Simulation summary

According to vdW-DF-cx, a nanosheet of Sn4S5Te2Se (+1% biaxial strain in its plane) has a calculated electronic band gap of 0.00 eV. According to RPBE+D3+U, Mg2CdZnS4 [P4mm, #99] has a directional harmonic mean hole mass ⟨1/mh*⟩⁻¹ of 0.473 m_e. Experimentally, MnSiN2 (Pna21) has a volume of 10.83 Å³/atom (diffraction). According to PBE, MnSiN2 (manganese silicon nitride) [Pna21, #33] has a V/N of 10.8 Å³/atom. At the LDA level, Ga4N3As [P3m1, #156] (-1.5% uniaxial strain along [1-100]) shows a strain averaged over the two transverse directions of 0.345 %. According to LDA, SnReSe4 [P-3m1, #164] (at 0.5 GPa) has a net magnetization of 0.14 μB per atom. According to r2SCAN, Pt6AgIn [P4/mmm, #123] (+2% biaxial strain in the (110) plane) has an a-axis lattice constant of 4.008 Å, a c of 8.110 Å, a density of 17.77 g/cc, a mean nearest-neighbour distance of 2.777 Å, a shortest Ag–X distance (X in the first shell) of 2.777 Å and a first-shell Ag bond distance (max.) of 2.890 Å. As measured, unstrained TiO2 (Pbca) has a volume of 10.72 Å³/atom (diffraction). According to PBE, brookite (titanium dioxide) (-1% uniaxial strain along [010]) has a V/N of 11.0 Å³/atom. According to PBE+D3(BJ), Mo2Re2S5Se3 [Pm, #6] (+1.6% uniaxial strain along [010]) has a first-shell Mo bond distance (max.) of 2.571 Å and a strain averaged over the two transverse directions of -0.397 %. At the PET-OMAD-S (machine-learned potential) level, Mg2Zn2SeTe3 [Fmm2] shows a formation energy per atom of -0.67 eV atom⁻¹. At the PBEsol level, Ta4Ti3C7 [Cm, #8] (-3% biaxial strain in the (001) plane) shows a calculated electronic band gap of 0.00 eV. At the SevenNet-l3i5 (machine-learned potential) level, Mg2LaPO2 [I4/mmm] shows a V/N of 16.7 Å³/atom. At the LDA level, Al2PAs [P-4m2, #115] shows a K0 of 81 GPa.